Computed values

ReMn9Ru3B in P63/mmc, #194 was studied in PBE, where its largest spin moment on one atom equals 3.150 μB.
As measured, SrSe (Fm-3m) has a volume of 30.23 Å³/atom (diffraction). Within revPBE, rock salt SrSe in Fm-3m, #225 is found to have a volume of 32.2 Å³ per atom.
Within LDA, RuIr in Pm-3m, #221 is found to have a density of states within about 0.2 eV of the Fermi level of 2.179 states/eV per atom, a mean Fermi velocity of 2.766 10⁵ m/s and a largest spin moment on one atom of 0.001 μB.
kappa-Co3AlC (applied [110]–[001] shear of +4.5%) was studied in r2SCAN, where its energy relative to the unstrained cell equals 6.271 meV/atom and its shear stress equals 4.445 GPa.
PbSn4Se5 in I4/mmm, #139 (under uniaxial strain of +1.2% in the [100] direction) was studied in PBE, where its calculated band gap equals 0.00 eV.
Ce3ZrO8 in P4/mmm, #123 (starting from the P4/mmm structure) was studied in SevenNet-0+D3(BJ) (machine-learned potential), where its volume equals 12.8 Å³ per atom.
Within PBEsol, LaLuO3 in P3m1, #156 (biaxially strained by -0.75% in the (0001) plane) is found to have a volume of 14.0 Å³ per atom.
S in P3221 (at 3 GPa) was studied in PBE+D3(BJ), where its calculated smallest direct gap equals 1.750 eV.